Calculated properties

Task: estimate the GGA-PBE result for the Sn_In defect in zinc-blende InSb (F-43m) (1 out of 16) (remark: doubtful).
Answer: substitution energy E_sub 0.36 eV

Q: What does GGA-PBE give for löllingite (FeAs2)?
A: The computed largest Eg near the Fermi energy is 0.302 eV and the computed highest occupied to lowest unoccupied eigenvalue gap is 0.302 eV.
When it is measured, the band gap is 0.22 eV (marcasite/loellingite type, thermal gap, from slope Eg/2kT, intrinsic above 170 K, resistivity vs temperature).

Task: estimate the GGA-PBEsol result for a (0001)-oriented film of Al (thickness ~7 Å, Ag replacing the outermost Al atoms) (remark: doubtful).
Answer: DOS within ~0.2 eV of EF 0.509 states/eV per atom

Q: What does DFT-LDA give for the (100) surface of alpha-cristobalite-like CO2 (P41212) (4.1 Å film) (remark: doubtful: it includes the strain energy of another functional's geometry)?
A: The γ_surf is -0.11 J m⁻².

Task: estimate the r2SCAN meta-GGA result for the TiGeSi (010) surface (Fdd2) (film thickness 6.5 Å).
Answer: DOS within ~0.2 eV of EF 0.911 states/eV per atom

Q: What does DFT-LDA give for the P_S defect (site 5 of 6) in WMoS3Te (P3m1) (1 out of 18) (remark: doubtful: it includes the strain energy of another functional's geometry)?
A: The substitution energy E_sub is 1.57 eV.

Q: What does DFT-LDA give for the neutral H_i defect in NaHS (P21/m) (36-atom supercell, referenced to the pure elements) (remark: doubtful: it includes the strain energy of another functional's geometry)?
A: The formation energy is 1.68 eV.

Q: What does r2SCAN meta-GGA give for the (11-20) surface of MgZnO2 (R3m) (6.5 Å film)?
A: The computed minimum direct band gap is 2.575 eV.
Experimentally, MgZnO2 (alloy, P63mc) has a band gap of 4.5 eV (film).

Q: What does GGA-PBEsol give for BaSe (I4/mmm) (under -0.75% of biaxial strain in the (001) plane)?
A: The lattice parameter a is 4.617 Å and the length of lattice vector c is 6.575 Å.

Q: What does GGA-PBEsol give for a (001)-oriented film of NiSi (thickness ~14 Å, Pt replacing the outermost Ni atoms)?
A: The work function is 4.70 eV.

Task: estimate the PET-OMat-S (machine-learned potential) result for ThB12 (Fm-3m).
Answer: V/N 8.4 Å³ per atom

Task: estimate the GGA-PBEsol result for the TiVGe4 (110) surface (F222) (film thickness 8.5 Å).
Answer: γ_surf 1.81 J m⁻²

Q: What does GGA-PBEsol give for the Se_Br defect in cubic double perovskite Cs2AgInBr6 (16.7% Se doping)?
A: The avg. dopant–NN distance (2 neighbors) is 2.546 Å.

Task: estimate the GGA-PBEsol result for RuO2 (Pa-3).
Answer: DOS within ~0.4 eV of EF 0.487 states/eV per atom

Q: What does GGA-PBE give for the BeZnSTe (11-20) surface (R3m) (film thickness 3.9 Å)?
A: The computed minimum direct band gap is 3.238 eV.

Q: What does HSE06 hybrid DFT give for an isolated sheet of Hf2ZrTiS8?
A: The computed largest Eg near the Fermi energy is 1.512 eV and the computed highest occupied to lowest unoccupied eigenvalue gap is 1.512 eV.

Task: estimate the GGA-PBE result for SrAl2Ga2 (I4/mmm).
Answer: density ρ 4.300 g cm⁻³, average distance from each atom to its closest neighbor 2.775 Å, lattice parameter a 4.404 Å, length of lattice vector c 11.19 Å, average distance between Al and its 4 nearest neighbours 2.668 Å and average distance between Ga and its 4 nearest neighbours 2.647 Å

Q: What does PET-OMat-S (machine-learned potential) give for the (110) surface of FeAl (Pm-3m) (10.1 Å film)?
A: The γ_surf is 1.86 J m⁻².

Task: estimate the GGA-PBE result for VMoCo3Ni (C2).
Answer: computed energy band gap 0.00 eV

Task: estimate the GGA-PBEsol result for the In2GaSb3 (11-20) surface (P3m1) (film thickness 9.0 Å).
Answer: E_vac − E_VBM 4.59 eV

Task: estimate the GGA-PBEsol result for Zr6FeS2 (P-62m).
Answer: DOS within ~0.4 eV of EF 0.810 states/eV per atom

Task: estimate the MACE-MPA-0 (machine-learned potential) result for Sr2ZrSnO6 (Fm-3m).
Answer: formation energy from the elements -2.87 eV atom⁻¹

Q: What does DFT-LDA give for SnPb5Ge6Si8 (Pm) (remark: doubtful: it includes the strain energy of another functional's geometry)?
A: The formation energy from the elements is 0.29 eV atom⁻¹.

Task: estimate the HSE06@PBE result for Ga5Sb2P2As (P1).
Answer: computed energy band gap 1.05 eV